Computed values

formula & space group & system & experiment & theory & remark & result \\
\hline
pyrite-type SnO2 & Pa-3 & -0.5% uniaxial strain along [111] & unstrained SnO2 (rutile, P42/mnm): band gap = 3.8 eV (powder, UV-vis-NIR diffuse reflectance) & DD-RSH-CAM & - & computed E_g^dir 3.862 eV \\
CsCl-type CsBr & - & - & band gap = 7.3 eV (CsCl type, mostly low-temperature values) & GW (G0W0@HSE06) & - & computed E_g^dir 7.122 eV \\
Ga5AlAs2Sb4 & P3m1, No. 156 & on the lattice of Ga5AlP2Sb4 & - & r2SCAN meta-GGA & doubtful: the gap is so narrow that the bands may be crossed or inverted & computed E_g^dir 0.015 eV \\
Al7P5As2 & R3m, No. 160 & - & - & HSE06 hybrid DFT & - & computed E_g^dir 2.996 eV \\
BaSiF6 & R-3m, No. 166 & - & - & HSE06 hybrid DFT & - & computed E_g^dir 10.04 eV \\
B1 SrO & - & -2.4% uniaxial strain along [111] & SrO (Fm-3m): smallest direct gap = 5.79 eV (at X, at an unstated temperature, by optical measurements, on a single crystal) & HSE06 hybrid DFT & - & computed E_g^dir 4.849 eV \\
ordered Sn0.5Si0.5O2 & I-4, No. 82 & -2.4% uniaxial strain along [100] & - & HSE06 hybrid DFT & - & computed E_g^dir 5.447 eV; strain energy per atom 1.723 meV/atom; σ (uniaxial, tension positive) -0.908 GPa \\
RuIn3 & P42/mnm, No. 136 & +2% biaxial strain in the (110) plane, other dimensions held & - & HSE06 hybrid DFT & - & computed E_g^dir 0.990 eV; strain energy per atom 11.81 meV/atom; mean biaxial stress (tension positive) 4.044 GPa \\
ordered Ge0.5Si0.5C & P-4m2, No. 115 & +3% biaxial strain in the (001) plane & - & DFT-LDA & - & computed E_g^dir 1.738 eV \\
Ca2Zn2O2SeTe & P3m1, No. 156 & - & - & HSE06 hybrid DFT & - & computed E_g^dir 1.850 eV \\
C3S2 & Cmce, No. 64 & at 1 GPa & - & HSE06+D3 & - & computed E_g^dir 2.530 eV \\
MgCu2SiSe4 & Pmn21 & -1.2% uniaxial strain along [010] & - & DFT-LDA & - & computed E_g^dir 0.792 eV \\